LiNbCl6 [R-3] | SevenNet-l3i5 (machine-learned potential) | elastic stiffness c44: 7.42 GPa | Poisson's ratio from the Hill-averaged bulk and shear moduli: 0.200 | longitudinal wave velocity of the polycrystalline aggregate: 2.778 km s⁻¹ | polycrystalline transverse sound velocity: 1.701 km s⁻¹ | Debye temperature derived from elastic moduli: 188.8 K
Pb7S6Se [R-3] | PET-MAD-S 1.6 (machine-learned potential) | elastic stiffness c44: 41.52 GPa | Poisson's ratio from the Hill-averaged bulk and shear moduli: 0.292 | longitudinal wave velocity of the polycrystalline aggregate: 3.465 km s⁻¹ | polycrystalline transverse sound velocity: 1.878 km s⁻¹ | Debye temperature derived from elastic moduli: 207.6 K
Nb2MoNi [Fm-3m], on the lattice of Nb2MoRu | PBEsol | elastic stiffness c44: 71.33 GPa | maximum site-projected spin moment: 0.000 Bohr magnetons | Poisson's ratio from the Hill-averaged bulk and shear moduli: 0.364 | longitudinal wave velocity of the polycrystalline aggregate: 5.417 km s⁻¹ | polycrystalline transverse sound velocity: 2.504 km s⁻¹ | Debye temperature derived from elastic moduli: 334.6 K
trigonal Al1 Ga1 In6 N8 [P3m1] | PET-OMat-S (machine-learned potential) | elastic stiffness c44: 57.63 GPa | Poisson's ratio from the Hill-averaged bulk and shear moduli: 0.292 | empirically predicted hardness H_V: 9.629 GPa | longitudinal wave velocity of the polycrystalline aggregate: 5.856 km s⁻¹ | polycrystalline transverse sound velocity: 3.173 km s⁻¹ | Debye temperature derived from elastic moduli: 430.2 K
tetragonal O6 Pb2 Ru1 Ta1 [P4/mmm] | SevenNet-l3i5 (machine-learned potential) | elastic stiffness c44: 49.93 GPa | Poisson's ratio from the Hill-averaged bulk and shear moduli: 0.324 | longitudinal wave velocity of the polycrystalline aggregate: 5.068 km s⁻¹ | polycrystalline transverse sound velocity: 2.586 km s⁻¹ | Debye temperature derived from elastic moduli: 363.9 K
tetragonal N1 V1 [I41md] | PET-OMAD-S (machine-learned potential) | elastic stiffness c44: 235.1 GPa | Poisson's ratio from the Hill-averaged bulk and shear moduli: 0.176 | longitudinal wave velocity of the polycrystalline aggregate: 10.06 km s⁻¹ | polycrystalline transverse sound velocity: 6.309 km s⁻¹ | Debye temperature derived from elastic moduli: 1021 K [experiment: N1 V1 (Fm-3m): Poisson's ratio 0.256 (film, VRH average of measured elastic constants); N1 V1 (NaCl type, Fm-3m): Debye temperature 527 K (298 K, diffraction, X-ray Debye-Waller factors)]
tetragonal Co4 Mo2 Ta1 Zr1 [P-4m2] | PET-OMat-S (machine-learned potential) | elastic stiffness c44: 74.08 GPa | Poisson's ratio from the Hill-averaged bulk and shear moduli: 0.362 | longitudinal wave velocity of the polycrystalline aggregate: 4.845 km s⁻¹ | polycrystalline transverse sound velocity: 2.251 km s⁻¹ | Debye temperature derived from elastic moduli: 313.7 K
NaInAsH [P63mc] | MACE-MPA-0 (machine-learned potential) | elastic stiffness c44: 11.50 GPa | Poisson's ratio from the Hill-averaged bulk and shear moduli: 0.255 | longitudinal wave velocity of the polycrystalline aggregate: 3.283 km s⁻¹ | polycrystalline transverse sound velocity: 1.884 km s⁻¹ | Debye temperature derived from elastic moduli: 222.3 K
tetragonal Pd2 V5 [I4/mmm] | PET-OMat-S (machine-learned potential) | elastic stiffness c44: 32.34 GPa | Poisson's ratio from the Hill-averaged bulk and shear moduli: 0.398 | longitudinal wave velocity of the polycrystalline aggregate: 5.279 km s⁻¹ | polycrystalline transverse sound velocity: 2.174 km s⁻¹ | Debye temperature derived from elastic moduli: 303.9 K
rhombohedral N1 O1 Sn6 [R-3], same cell size and shape as V6NO | PET-OMat-S (machine-learned potential) | elastic stiffness c44: 28.72 GPa | Poisson's ratio from the Hill-averaged bulk and shear moduli: 0.463 | longitudinal wave velocity of the polycrystalline aggregate: 6.338 km s⁻¹ | polycrystalline transverse sound velocity: 1.669 km s⁻¹ | Debye temperature derived from elastic moduli: 239.0 K
trigonal F6 Hg2 Mg1 [P-31m] | PBEsol | elastic stiffness c44: 16.38 GPa | longitudinal wave velocity of the polycrystalline aggregate: 3.804 km s⁻¹ | hole effective mass (harmonic mean over directions): 1.776 mₑ
tetragonal Au8 Mg1 [I4/mmm] | EAM (force field) | elastic stiffness c44: 42.55 GPa | Poisson's ratio from the Hill-averaged bulk and shear moduli: 0.413 | longitudinal wave velocity of the polycrystalline aggregate: 3.214 km s⁻¹ | polycrystalline transverse sound velocity: 1.237 km s⁻¹ | Debye temperature derived from elastic moduli: 161.5 K
Pb5Bi2OSe [P4/mmm] | MACE-MPA-0 (machine-learned potential) | elastic stiffness c44: 6.79 GPa | Poisson's ratio from the Hill-averaged bulk and shear moduli: 0.358 | longitudinal wave velocity of the polycrystalline aggregate: 2.614 km s⁻¹ | polycrystalline transverse sound velocity: 1.229 km s⁻¹ | Debye temperature derived from elastic moduli: 132.1 K
tetragonal Ni1 Pt12 Re3 [P4/mmm] | PET-OMat-S (machine-learned potential) | elastic stiffness c44: 105.1 GPa | Poisson's ratio from the Hill-averaged bulk and shear moduli: 0.347 | longitudinal wave velocity of the polycrystalline aggregate: 4.227 km s⁻¹ | polycrystalline transverse sound velocity: 2.045 km s⁻¹ | Debye temperature derived from elastic moduli: 276.1 K
rhombohedral Ga1 In1 Mg1 O6 Si1 [R3] | MACE-MPA-0 (machine-learned potential) | elastic stiffness c44: 76.82 GPa | Poisson's ratio from the Hill-averaged bulk and shear moduli: 0.278 | longitudinal wave velocity of the polycrystalline aggregate: 7.280 km s⁻¹ | polycrystalline transverse sound velocity: 4.038 km s⁻¹ | Debye temperature derived from elastic moduli: 617.5 K
rhombohedral K1 Sc1 Se1 Te1 [R3m] | PET-MAD-S 1.6 (machine-learned potential) | elastic stiffness c44: 23.15 GPa | Poisson's ratio from the Hill-averaged bulk and shear moduli: 0.219 | longitudinal wave velocity of the polycrystalline aggregate: 3.687 km s⁻¹ | polycrystalline transverse sound velocity: 2.212 km s⁻¹ | Debye temperature derived from elastic moduli: 236.7 K